Computed values

- tetragonal NbO₈Si₂Zr (space group I4̄m2): MACE-MPA-0 (machine-learned potential) frequency of the lowest Γ-point optical mode (negative values denote imaginary frequencies) 136.4 1/cm
- tetragonal ordered CdSe₀.₂₅Te₀.₇₅ (space group P4̄m2): PBEsol θD from elastic constants 165.7 K
- orthorhombic cobalt nickel fluoride (CoNiF₄) (space group Cmmm): PBEsol+U maximum site-projected spin moment 2.800 μ_B
- rutile HfO₂: LDA (remark: doubtful) elastic tensor component C11 298.0 GPa, elastic tensor component C12 217.7 GPa, elastic tensor component C13 168.9 GPa, elastic tensor component C33 516.0 GPa, polycrystalline Poisson's ratio ν (Hill average) 0.305 [expt.: HfO2 (phase not stated): Poisson's ratio = 0.2]
- hexagonal zinc scandium lead oxide (ZnSc₂PbO₆) (space group P6̄m2), on the lattice of ZnIn2PbO6: PBE (remark: doubtful) density of states N(E) averaged over approximately EF ± 0.2 eV 0.103 states/eV per atom
- tetragonal ordered Ba₀.₅Ca₀.₅SnO₃ (space group P4/mmm), on the lattice of BaPbSn2O6: PBEsol calculated minimum direct energy gap 1.741 eV
- tetragonal FKNb₄O₅ (space group P4/mmm): WC V/N 13.1 Å³/atom [expt.: volume = 13.15 Å³/atom (diffraction)]
- rhombohedral lutetium bismuth iron oxide (LuBi₂FeO₆) (space group R3): PBE E_f -1.79 eV atom⁻¹
- orthorhombic ordered TaW₀.₅Mo₀.₅S₄ (space group Pmm2): r²SCAN+D3(BJ) cell parameter a 3.246 Å, lattice constant b 12.28 Å, cell parameter along the c axis 5.627 Å, mass per unit volume 6.651 g/cm3, average distance from each atom to its closest neighbor 2.432 Å
- trigonal titanium cobalt nickel silicide (TiCoNiSi₆) (space group P3m1), +2% uniaxial strain along [1-100], other dimensions held: SevenNet-0 (machine-learned potential) strain energy Es 3.511 meV per atom, stress along the uniaxial loading direction (positive for tension) 3.856 GPa
- orthorhombic palladium rhenium sulfide (PdReS₄) (space group Imma): PBE (remark: doubtful: it includes the strain energy of another functional's geometry) E_f -0.16 eV atom⁻¹
- hexagonal ordered AlTe₀.₅Se₀.₅ (space group P6₃mc): LDA V/N 27.1 Å³/atom